Fe_Zn (site 1 of 2) in α-Zn3V2O8 (site fraction 1/6) was studied in PBEsol+DMFT, where its max. long-lived d moment (PM state) equals 3.805 μB and its maximum instantaneous local moment of a d shell equals 3.838 μB.
the Au3Cu (100) surface (Pmmn) (11.6 Å thick film) was studied in hybrid DFT (HSE06) (remark: doubtful), where its vacuum work function equals 5.0 eV.
the CsH2N (110) surface (P21/m) (9.6 Å thick film) was studied in DFT (LDA), where its electron affinity equals 1.0 eV.
Cs2TlMnCl6 (Fm-3m) was studied in PET-OMat-S (machine-learned potential), where its Voigt–Reuss–Hill shear modulus equals 5.51 GPa, its Hill-averaged Young's modulus equals 15.01 GPa, its elastic stiffness coefficient c11 equals 23.63 GPa, its elastic stiffness coefficient c12 equals 15.61 GPa, its elastic stiffness coefficient c44 equals 6.81 GPa and its Poisson's ratio (Hill) equals 0.363.
Within PET-OMat-S (machine-learned potential), AuSn5P4 (I4/mmm) is found to have a formation energy from the elements of 0.0 eV atom⁻¹.
As measured, SrS (Fm-3m) has a = 6.02 Å and a density of 3.643 g/cm³. Within hybrid DFT (HSE06), rock-salt SrS (Fm-3m) is found to have a lattice parameter a of 6.035 angstrom, a calculated density of 3.616 g cm⁻³, an avg. NN distance rNN of 3.018 angstrom and a shortest interatomic distance d_min of 3.018 angstrom.
Within hybrid DFT (HSE06), neutral V_Sn (site 1 of 4) in Sn4GeS4Se (Cm) (relative to the pure elements, supercell of 30 atoms) (remark: doubtful: it includes the strain energy of another functional's geometry) is found to have a formation energy of 0.0 eV.
The (010) surface of InGa2P2Sb (Cm) (6.2 Å film) was studied in DFT (PBEsol), where its surface energy γ equals 0.7 J m-2.
Neutral Cu_As (next to 3 Ca and 6 Cu) in CaCuAs (P31m) (relative to the pure elements, supercell of 27 atoms) was studied in OFR2 (remark: doubtful: it includes the strain energy of another functional's geometry), where its formation energy equals 2.1 eV.
Neutral O_i in Al2Ti2GeO9 (C2/m) (relative to the pure elements, supercell of 56 atoms) was studied in DFT (r2SCAN) (remark: doubtful: the cell isn't fully relaxed), where its formation energy equals 1.5 eV.
Measurements on BaGd2PdO5 (P4/mbm) find a volume of 14.25 Å³/atom (diffraction). BaGd2PdO5 (P4/mbm) was studied in DFT (r2SCAN), where its V/N equals 14 Å³ per atom.
Within HSE06+D3(BJ), Ge_S (site 3 of 3) in Ta2PdS6 (C2/m) (site fraction 1/18) is found to have a substitution energy of 2.8 eV.